Calculated properties

Task: estimate the PET-OMAD-S (machine-learned potential) result for orthorhombic AlWO4 (space group Cmmm, no. 65) (-2% biaxial strain in the (001) plane) (remark: without LO-TO splitting).
Answer: highest zone-center phonon 914 cm⁻¹

Task: estimate the PET-OMat-S (machine-learned potential) result for trigonal ordered ZnS0.25Se0.75 (space group P3m1, no. 156) (at 4.5 GPa) (remark: without LO-TO splitting).
Answer: highest zone-center phonon 326 cm⁻¹

Q: What does MACE-MPA-0 (machine-learned potential) give for trigonal Al3In3Sb2As4 (space group P3m1, no. 156) (-3% biaxial strain in the (11-20) plane) (remark: without LO-TO splitting)?
A: The highest zone-center phonon is 358 cm⁻¹.

Task: estimate the HSE06 result for Zn3PdAg (space group C2/c) (at 7.5 GPa) (remark: without LO-TO splitting).
Answer: highest zone-center phonon 227 cm⁻¹

Task: estimate the PBEsol result for trigonal Co3Fe2Ge (space group P-3m1, no. 164) (remark: without LO-TO splitting).
Answer: highest zone-center phonon 268 cm⁻¹

Q: What does r2SCAN give for rhombohedral InYS2 (space group R-3m, no. 166) (on the lattice of ScInS2) (remark: without LO-TO splitting)?
A: The highest zone-center phonon is 292 cm⁻¹.

Task: estimate the PBEsol result for Heusler SnFeCo2 (space group Fm-3m, no. 225) (remark: without LO-TO splitting).
Answer: highest zone-center phonon 237 cm⁻¹

Task: estimate the WC result for delafossite CuInO2 (space group R-3m) (+3.6% shear strain between [0001] and [1-100]) (remark: without LO-TO splitting).
Answer: highest zone-center phonon 651 cm⁻¹
Experimentally, unstrained CuInO2 (3-layer polytype, R-3m) has a highest zone-centre phonon of 678 cm⁻¹ (powder, Raman).